First-principles data

| compound | space group | case | method | remark | result | observed |
|---|---|---|---|---|---|---|
| 3R-MoS2 | R3m | -0.75% biaxial strain in the (0001) plane | PBE+D3(BJ) | - | computed band gap 0.8 eV | - |
| hexagonal NbMoN2 | #187 | - | MACE-MPA-0 (machine-learned potential) | - | bulk modulus B 339 GPa | - |
| tetragonal BiSc2InN4 | #123 | -2% biaxial strain in the (001) plane | LDA | - | computed band gap 0.0 eV | - |
| rhombohedral TiSi3O8 | #160 | -3% uniaxial strain along [1-100] | PET-OMat-S (machine-learned potential) | - | mean atomic volume 18 Å³/atom | - |
| monoclinic InGaN2 | #8 | +1.6% uniaxial strain along [100] | PBE0@PBE | - | computed smallest valence-to-conduction band gap at the same k-point 1.851 eV | In0.5Ga0.5N (alloy, wurtzite, P63mc): band gap = 1.75 eV (film, 295 K, optical absorption) |
| zinc-blende GaBi | F-43m | - | PET-OMAD-S (machine-learned potential) | - | bulk modulus B 39 GPa | - |
| cubic perovskite lead metastannate | - | on the lattice of CaSnO3 | PBEsol | without LO-TO splitting | highest-frequency Γ mode without LO–TO splitting 735 cm-1 | - |
| rhombohedral ScInN2 | #166 | -4.5% uniaxial strain along [0001] | PBEsol | - | computed smallest valence-to-conduction band gap at the same k-point 2.580 eV | - |
| monoclinic Li4H3O3Br | #11 | - | PBE | - | unit-cell parameter a 5.458 angstrom; unit-cell edge length b 7.630 angstrom; lattice parameter c 6.552 angstrom; calculated density 1.936 g/cm³; average distance from each atom to its closest neighbor 1.475 angstrom; lattice angle β of the conventional cell 93.84 degrees | Li4H3O3Br (phase not stated): density = 1.85 g/cm³ (solid close to peritectic temperature (289 C)) |
| monoclinic lutetium tantalate | #13 | - | r2SCAN | doubtful: it includes the strain energy of another functional's geometry | heat of formation -3.6 eV/atom | - |
| cubic rubidium zinc fluoride | - | -1% biaxial strain in the (110) plane | PBE+D3 | - | energy relative to the unstrained structure 1.152 meV per atom; direction-averaged in-plane stress σ_ip (positive for tension) -1.265 GPa | - |
| InB3N4 | P-43m | - | GFN1-xTB (tight binding) | - | bulk modulus B 249 GPa | - |
| rhombohedral In4NPAs2 | #160 | - | PET-MAD-S 1.6 (machine-learned potential) | - | lowest zone-centre optic mode frequency (negative when imaginary) 35.91 cm-1 | - |
| ReRh | P4/mmm | +1% uniaxial strain along [110] | PBE | - | computed band gap 0.0 eV | - |
| orthorhombic KLiZrS3 | #63 | - | PET-OMAD-S+D3(BJ) (machine-learned potential) | - | modulus of rigidity (Hill average) 30.61 GPa; E_VRH 74.17 GPa; Poisson's ratio from the Hill-averaged bulk and shear moduli 0.212; polycrystalline longitudinal sound velocity 5.080 km/s; transverse wave speed c_T in a polycrystalline solid 3.072 km/s; Debye temperature (elastic) 373.0 K | - |
| rhombohedral GaLuO3 | #161 | - | HSEsol | - | computed smallest valence-to-conduction band gap at the same k-point 5.268 eV | - |
| chalcopyrite silver gallium sulfide | #122 | started as I-42d | PBE | - | lowest zone-centre optic mode frequency (negative when imaginary) 34.96 cm-1 | - |
| orthorhombic germanium monosulfide | - | +2.4% biaxial strain in the (100) plane, other dimensions held | revPBE | - | electron band mass 0.31 m0 | - |
| cubic MnFeNi6 | #225 | - | PBE | - | heat of formation -0.1 eV/atom | - |
| orthorhombic La2BiSb3 | #39 | -3% biaxial strain in the (001) plane | PET-MAD-S 1.6 (machine-learned potential) | - | mean atomic volume 30 Å³/atom | - |
| rutile germanium dioxide | #136 | +2.4% biaxial strain in the (001) plane, other dimensions held | PBEsol | - | average distance from each atom to its closest neighbor 1.895 angstrom; min. O–1NN distance 1.895 angstrom; maximum distance from O to its first-shell neighbors 1.978 angstrom | - |
| Pd4AuAgSn4 | Pm | - | LDA | - | unit-cell parameter a 5.544 angstrom; unit-cell edge length b 4.422 angstrom; lattice parameter c 7.573 angstrom; calculated density 10.78 g/cm³; average distance from each atom to its closest neighbor 2.659 angstrom; lattice angle β of the conventional cell 90.44 degrees | - |
| tetragonal bismuth ferrite | - | - | mBJ | - | magnetic moment 0.0 Bohr magnetons per atom | BiFeO3 (perovskite): saturation moment per atom = 0.01 μB (in a saturating field, 5 K, weak ferromagnetism of canted antiferromagnet, epitaxial film, SQUID magnetometry) |
| orthorhombic TaIrO4 | #31 | - | PBEsol | - | mean atomic volume 11 Å³/atom | - |